First-principles data

- BaV2O5(SeO3) (Pnma): r²SCANh calculated bandgap 2.98 eV [measured: band gap 2.13 eV (powder, UV-vis diffuse reflectance)]
- lorándite TlAsS2: vdW-DF2 calculated bandgap 1.54 eV [measured: band gap 2.25 eV (lorandite, single crystal, polarized optical spectroscopy)]
- half-Heusler lithium zinc nitride, based on the r2SCAN crystal structure: HSE06 with spin-orbit coupling calculated bandgap 1.90 eV [measured: band gap 1.91 eV (at an unstated temperature)]
- orthorhombic vanadium(III) oxychloride (VOCl) (Pmmn): HSE06+D3 calculated bandgap 3.00 eV [measured: band gap 2.0 eV (orthorhombic layered oxyhalide (FeOCl type), optical absorption)]
- Ruddlesden-Popper Ba2ZrS4: rVV10 calculated bandgap 0.67 eV
- rhombohedral cesium germanium chloride, structure from r2SCAN with the rVV10 vdW correction: LC-ωPBE calculated bandgap 6.98 eV
- monoclinic B11 Li6 O22 Rb5 (C2), based on the r2SCAN crystal structure: HISS calculated bandgap 6.96 eV
- SrSeO4 (P21/c): B3LYP calculated bandgap 6.03 eV
- tetragonal bismuth copper oxyselenide (BiCuOSe) (P4/nmm), based on the r2SCAN crystal structure: DD-r²SCANH (remark: without spin–orbit coupling, which may invert its bands) calculated bandgap 0.98 eV [measured: band gap 0.8 eV (ZrCuSiAs type)]
- cadmium thiogallate (CdGa2S4), based on the r2SCAN crystal structure: G₀W₀@r²SCAN calculated bandgap 3.74 eV [measured: band gap 3.44 eV (298 K, direct; nature of gap disputed, absorption)]
- SiS2-type beryllium bromide: r²SCAN-L calculated bandgap 5.69 eV
- wolframite-type magnesium tungstate (P2/c), based on the r2SCAN crystal structure: r²SCAN0 calculated bandgap 5.92 eV [measured: optical gap 4.17 eV (at an unstated temperature, by ultraviolet–visible spectroscopy, on a sample made by solid-state reaction)]